Calculated properties

compound	space group	system	method	result	expt.
Ca<sub>2</sub>Ir<sub>3</sub>As	R-3m	-	r2SCAN meta-GGA	ρ<sub>calc</sub> 11.46 g/cc; mean NN distance 2.706 Å; lattice parameter a 5.511 Å; c-axis length 12.09 Å; ⟨d⟩ from the Ir site to its 12 NNs 2.890 Å	-
BaPbCdO<sub>2</sub>Cl<sub>2</sub>	Cm	-	r2SCAN meta-GGA	ρ<sub>calc</sub> 5.749 g/cc; mean NN distance 2.408 Å; lattice parameter a 12.27 Å; length of lattice vector b 4.009 Å; c-axis length 7.690 Å; lattice angle β of the conventional cell 121.3 deg	-
Y<sub>2</sub>In<sub>3</sub>Ga<sub>3</sub>P<sub>8</sub>	P3m1	-	r2SCAN meta-GGA	ρ<sub>calc</sub> 4.083 g/cc; mean NN distance 2.484 Å; lattice parameter a 4.083 Å; c-axis length 27.58 Å; ⟨d⟩ from the P site to its 4 NNs 2.534 Å	-
CuAu-ordered InCuS<sub>2</sub>	-	-	r2SCAN meta-GGA	ρ<sub>calc</sub> 4.744 g/cc; mean NN distance 2.357 Å; lattice parameter a 3.932 Å; c-axis length 5.489 Å; ⟨d⟩ from the In site to its 6 NNs 2.962 Å	a = 3.932, c = 5.498 Å (single crystal, single-crystal X-ray diffraction); InCuS2 (chalcopyrite, I-42d): density = 4.75 g/cm³
YNi<sub>3</sub>ZnAl	P2/m	-	r2SCAN meta-GGA	ρ<sub>calc</sub> 6.812 g/cc; mean NN distance 2.531 Å; lattice parameter a 4.917 Å; length of lattice vector b 4.012 Å; c-axis length 5.031 Å; lattice angle β of the conventional cell 118.6 deg	-
PtAg<sub>3</sub>	P4/mmm	-	r2SCAN meta-GGA	ρ<sub>calc</sub> 12.92 g/cc; mean NN distance 2.842 Å; lattice parameter a 2.842 Å; c-axis length 8.257 Å; ⟨d⟩ from the Ag site to its 12 NNs 2.875 Å	-
VP	Pnma	-	DFT (PBEsol)	ρ<sub>calc</sub> 5.271 g/cc; mean NN distance 2.328 Å; lattice parameter a 5.465 Å; length of lattice vector b 3.090 Å; c-axis length 6.112 Å; ⟨d⟩ from the V site to its 6 NNs 2.409 Å	VP (hexagonal, P63/mmc): density = 5 g/cm³ (theoretical density)
Ti<sub>4</sub>C<sub>2</sub>GeAl	P-6m2	-	r2SCAN meta-GGA	ρ<sub>calc</sub> 4.817 g/cc; mean NN distance 2.286 Å; lattice parameter a 3.069 Å; c-axis length 13.31 Å; ⟨d⟩ from the Al site to its 12 NNs 2.973 Å	-
α-Sn	Fd-3m	+1% biaxial strain in the (110) plane	r2SCAN meta-GGA	ρ<sub>calc</sub> 5.493 g/cc; mean NN distance 2.851 Å; minimum first-shell coordination distance d<sub>min</sub> of Sn 2.851 Å; longest Sn–X distance (X = first-shell neighbor) 2.862 Å; out-of-plane strain normal to (110) -0.605 %	unstrained Sn (grey tin, Fd-3m): density = 5.75 g/cm³ (293 K)
PbMoSe<sub>4</sub>	I4<sub>1</sub>/a	-	r2SCAN meta-GGA	ρ<sub>calc</sub> 5.854 g/cc; mean NN distance 2.444 Å; lattice parameter a 6.402 Å; c-axis length 17.14 Å; ⟨d⟩ from the Pb site to its 8 NNs 3.249 Å	-
Y<sub>3</sub>Al	Pm-3m	-	DFT (PBEsol)	ρ<sub>calc</sub> 4.664 g/cc; mean NN distance 3.331 Å; lattice parameter a 4.711 Å; ⟨d⟩ from the Y site to its 12 NNs 3.331 Å	-
Y<sub>4</sub>Zr<sub>2</sub>C<sub>5</sub>N	Cm	-	r2SCAN meta-GGA	ρ<sub>calc</sub> 5.675 g/cc; mean NN distance 2.417 Å; lattice parameter a 18.30 Å; length of lattice vector b 3.459 Å; c-axis length 5.989 Å; lattice angle β of the conventional cell 109.1 deg	-
Cd<sub>2</sub>Mg<sub>3</sub>ZnTe<sub>6</sub>	P1	-	DFT (PBEsol)	ρ<sub>calc</sub> 4.784 g/cc; mean NN distance 2.722 Å; lattice parameter a 7.823 Å; length of lattice vector b 7.825 Å; c-axis length 7.827 Å; avg. distance from Zn to its 4 NNs 2.648 Å	-
Ba<sub>2</sub>SrGa<sub>2</sub>AsP<sub>3</sub>	Cm	-	r2SCAN meta-GGA	ρ<sub>calc</sub> 4.603 g/cc; mean NN distance 2.664 Å; lattice parameter a 16.03 Å; length of lattice vector b 4.132 Å; c-axis length 7.798 Å; lattice angle β of the conventional cell 110.7 deg	-
CsTaOBrF<sub>3</sub>	P1	-	rVV10	ρ<sub>calc</sub> 4.983 g/cc; mean NN distance 2.156 Å; lattice parameter a 3.969 Å; length of lattice vector b 6.261 Å; c-axis length 7.153 Å; F-site bond distance averaged over the first neighbor shell 1.957 Å	-
In5Ni	P4/mmm	-	r2SCAN meta-GGA	ρ<sub>calc</sub> 7.764 g/cc; lattice parameter a 3.130 Å; c-axis length 13.81 Å; In-site bond distance averaged over the first neighbor shell 3.250 Å	-